DFT results

Calculations on delafossite LaCuO2 (space group R-3m) (-1.5% biaxial strain in the (11-20) plane) with PET-MAD-S 1.6+D3(BJ) (machine-learned potential) yield a V/N of 17.5 Å³ per atom. Measurements on unstrained LaCuO2 (R-3m) find a volume of 18.10 Å³/atom (diffraction).